Computed values

| crystal | symmetry | system | method | remark | result | experiment |
|---|---|---|---|---|---|---|
| stannite Cu₂HgSnTe₄ | - | +1.2% uniaxial deformation along [001] | DFT (r2SCAN) | - | lattice parameter a 6.230 Å; c-axis lattice parameter 12.52 Å; theoretical density 6.540 g/cm^3; mean nearest-neighbor separation 2.646 Å; shortest Sn–neighbor distance in the first coordination shell 2.813 Å; longest Sn bond length in the first coordination shell 2.813 Å | unstrained Cu2HgSnTe4 (tetragonal, I-42m): a = 6.162 Å, density 6.7539 g/cm³ (calculated from lattice parameters, X-ray diffraction) |
| CH6BF4N3 | R3m | at 2 GPa | HSE06+D3 | doubtful: the pseudopotential, basis or grid may have caused an error | lattice parameter a 7.285 Å; c-axis lattice parameter 7.987 Å; theoretical density 1.993 g/cm^3; volume strain εV -8.878 % | CH6BF4N3 (R3m) at ambient pressure: a = 7.452, c = 9.105 Å (diffraction) |